Calculated properties

RuTi (space group No. 221), in the unit cell of RuAl; r2SCAN; D(E) averaged from about 0.2 eV below to about 0.2 eV above E_F 0.237 states/eV per atom; mean magnitude of the group velocity on the Fermi surface 7.760 10⁵ m/s; Voigt–Reuss–Hill shear modulus 147.4 GPa; polycrystalline Young's modulus (Hill) 383.6 GPa; elastic stiffness c11 589.0 GPa; elastic stiffness c12 187.9 GPa
AlInPSb (space group No. 156); PET-OMAD-S (machine-learned potential); elastic stiffness c44 22.25 GPa; Poisson's ratio (Voigt–Reuss–Hill average) 0.298; Vickers hardness H_V from an empirical formula 4.016 GPa; polycrystalline longitudinal sound velocity 4.528 km/s; transverse elastic wave velocity in the polycrystal 2.429 km/s; Debye temperature derived from elastic moduli 268.8 K
Nb (space group Im-3m), at 10 GPa; LDA; atomic volume 16.6 A^3/atom; vs lab value: Nb (Im-3m) at ambient pressure: volume = 18.07 Å³/atom (diffraction)
antiperovskite CInSc3; PBEsol+SOC (remark: doubtful); D(E) averaged from about 0.2 eV below to about 0.2 eV above E_F 0.156 states/eV per atom
InN, +1.5% isotropic strain within the (0001) plane; PBEsol on HSE06 bands with spin–orbit coupling; electron mobility averaged over all directions at 300 K 5092 cm²/Vs; average electron mobility in the strained plane at 300 K 5499 cm²/Vs; electron mobility perpendicular to the strained plane at 300 K 4277 cm²/Vs; directionally averaged hole mobility at 300 K 61.76 cm²/Vs; mean mobility of holes parallel to the strained plane at 300 K 46.38 cm²/Vs; component of the hole mobility tensor normal to the strained plane at 300 K 92.50 cm²/Vs; vs lab value: InN (wurtzite, P63mc): electron mobility = 3200 cm²/(V s) (298 K, low doping); unstrained InN (wurtzite, P63mc): hole mobility = 30 cm²/(V s) (300 K)
RuIr (space group P-6m2); WC; theoretical band-gap energy 0.00 eV
LiF (space group Fm-3m); PBEsol (remark: doubtful); hole conductivity effective mass (directional harmonic mean) 2.300 m0
B3 BeSe; PBE; K_0 76 GPa; vs lab value: bulk modulus = 92.2 GPa